First-principles data

Crystal  Symmetry  System  Functional  Remark  Result  lab value
alpha-V2O5  Pmmn  +1.5% shear strain between [010] and [001]  WC  -  computed bandgap energy 1.65 eV  unstrained V2O5 (orthorhombic alpha-V2O5, Pmmn): optical gap 2.47 eV (powder, UV-Vis absorption)
Ni2In-type CaH2  P63/mmc  started as Cmcm  RPA@r2SCAN  -  structural energy difference relative to the P63/mmc form 0.00 meV/atom  -
orthorhombic Cs2KRbMg2Cd2Sb4  Fmm2, orthorhombic  [100] axis strained uniaxially by -1.2%  LAK  -  effective mass of electrons 0.18 m_0  -
zinc-blende boron nitride  -  -  LDA  -  average volume per atom 5.8 Å^3/atom  volume 5.91 Å³/atom (diffraction)
orthorhombic Mo3Co3Ni2  Pmm2, orthorhombic  with the lattice vectors of Mo3Co3Pt2  PBEsol  -  computed bandgap energy 0.00 eV  -
monoclinic BiAs7S12  Pm, monoclinic  -1.6% (010) biaxial strain  rVV10  -  strain energy per atom 1.794 meV/atom; average in-plane stress (σxx + σyy)/2 (tensile > 0) -0.811 GPa  -
MnFe4Pt4Ni  P4mm  -  MS1  doubtful: it includes the strain energy of another functional's geometry  formation energy -0.31 eV per atom  -
NOF  P212121  -  r2SCAN+D3(BJ)  doubtful: it relaxed to a cell whose proportions differ from the given one's by over 8%  compression modulus 9 GPa  -
tetragonal BaSr4Ca4  I4/mmm, tetragonal  -  HSE12s  -  near-Fermi-level density of states (DOS, window half-width ≈ 0.2 eV) 1.051 states/eV per atom  -
monoclinic Ir7Ga3  C2/m, monoclinic  -  LDA  -  near-Fermi-level density of states (DOS, window half-width ≈ 0.2 eV) 1.019 states/eV per atom  -
orthorhombic titanium triselenide  Cmcm, orthorhombic  with the lattice vectors of TiS3  rev-vdW-DF2  -  near-Fermi-level density of states (DOS, window half-width ≈ 0.2 eV) 0.280 states/eV per atom  -
B6As5Sb  Cm  +1% biaxial strain in the (001) plane  HSE06  -  lattice parameter a 18.00 angstrom; unit-cell edge length b 3.462 angstrom; unit cell dimension c 5.932 angstrom; density ρ 5.360 g/cm³; ⟨dNN⟩ 2.083 angstrom; shortest As nearest-neighbour distance 2.035 angstrom  -